Task: estimate the r2SCAN+U result for Li7Ni5O12 (C2).
Answer: volume 8.1 Å³ per atom

Q: What does r2SCAN+U give for Tc2NiTlO8 (C2/m, #12)?
A: The volume is 16.5 Å³ per atom.

Q: What does r2SCAN give for VMo2Cr3 (Cmmm)?
A: The volume is 13.4 Å³ per atom.

As measured, USr3O6 (P21/c) has a volume of 16.09 Å³/atom (diffraction).
Task: estimate the r2SCAN result for USr3O6 (P21/c, #14).
Answer: volume 16.2 Å³ per atom

Q: What does r2SCAN give for LiPaPt2P2 (P-3m1)?
A: The volume is 17.0 Å³ per atom.

Task: estimate the r2SCAN result for CaMg9Ag3 (C2/m).
Answer: volume 21.7 Å³ per atom

Task: estimate the r2SCAN result for TaRb3H8 (C2/c, #15).
Answer: volume 16.0 Å³ per atom

Task: estimate the r2SCAN result for MnCoAl5 (P4/mmm).
Answer: volume 14.7 Å³ per atom

Task: estimate the r2SCAN result for InAu2Mg (Pm, #6).
Answer: volume 19.6 Å³ per atom

Task: estimate the r2SCAN+rVV10 result for Sc2YSb3 (I4/mmm, #139).
Answer: volume 26.7 Å³ per atom

Q: What does r2SCAN give for GaZn5La6 (Cmmm, #65)?
A: The volume is 26.5 Å³ per atom.

Q: What does r2SCAN give for Mg4CuAu2 (R-3m)?
A: The volume is 18.4 Å³ per atom.